Computed values

| Formula | Space group | System | experiment | Method | Remark | Calculated bandgap [eV] |
|---|---|---|---|---|---|---|
| Ni3Se4 | C2/m | on the lattice of Pd3Se4 | unstrained Ni3Se4 (C2/m): band gap 0 eV (metallic, no gap) | SG4 | - | 0.00 |
| HgGaBr$_{4}$ (mercury gallium bromide) | P-1 | - | - | HSE06+D3 | - | 3.44 |
| C$_{14}$H$_{24}$Si$_{2}$ | C2/m | at 1 GPa | - | HISS | - | 5.96 |
| GaBi$_{3}$S$_{3}$Te$_{3}$ | Pm | on the lattice of Bi3SbS3Te3 | - | HSE06 | - | 0.97 |
| Cu$_{4}$Fe$_{2}$SeS$_{3}$ | Cm | - | - | HSE06 | doubtful: the run may have ended in a false, metastable or unconverged electronic or spin state | 0.00 |
| Ni2Ge | P63/mmc | +1.6% uniaxial strain along [11-20], other dimensions held | - | LDA | - | 0.00 |
| C$_{8}$H$_{4}$N$_{2}$ | P2$_{1}$/c | - | - | DD-RSH-CAM | - | 5.97 |
| Ni$_{2}$B (nickel boride) | P6$_{3}$/mmc | - | Ni2B (I4/mcm): band gap 0 eV (metallic, no gap) | r²SCAN-L | - | 0.00 |
| Y$_{5}$Zr$_{3}$N$_{8}$ (yttrium zirconium nitride) | R-3m | - | - | PBEsol | - | 0.00 |
| K2NaGeOF5 | I4mm | - | - | PBEsol | - | 3.34 |
| Lu$_{3}$O$_{4}$Br | P4/mmm | - | - | HSE06 | - | 2.34 |
| intermetallic CoCu$_{2}$AuIn$_{2}$ | P-4m2 | - | - | HSE06 | - | 0.00 |
| ScBi2SeS3Cl | Cm | +0.75% biaxial strain in the (001) plane | - | PBEsol | doubtful: it relaxed to a cell whose proportions differ from the given one's by over 8% | 1.46 |
| Pd$_{2}$TeSe$_{6}$ | P-31m | - | - | HSE06 | - | 0.00 |
| Ga$_{4}$InP$_{4}$Sb | R3m | - | - | LDA | - | 0.00 |
| Ag$_{2}$GeSiTe$_{4}$ | C2 | - | - | HSE06 | doubtful: a label or description may not fit the structure that was computed | 0.73 |
| Cs2Rh2NiS4 | Fmmm | - | - | PBEsol | - | 0.00 |
| intermetallic YAuAg | I4mm | - | - | PBEsol+U | - | 0.00 |
| V2Ni | I4/mcm | - | - | r2SCAN | - | 0.00 |
| intermetallic Pt$_{2}$Al$_{3}$ | P-3m1 | +2% uniaxial strain along [11-20] | - | EV93 | - | 0.00 |
| SnSi$_{2}$O$_{6}$ | C222 | -1.2% biaxial strain in the (001) plane | - | rev-vdW-DF2 | - | 3.37 |
| C$_{18}$H$_{12}$N$_{4}$ | P-1 | at 0.5 GPa | - | HSE06+D3 | - | 2.28 |
| intermetallic La$_{3}$Tl | Pm-3m | - | band gap 0 eV (L1_2, AuCu3 type, a metal, no gap) | HISS | - | 0.00 |
| AlB2-type CrB$_{2}$ | - | +1.5% biaxial strain in the (0001) plane | unstrained CrB2 (P6/mmm): band gap 0 eV (a metal, no gap) | PBEsol+DMFT | - | 0.00 |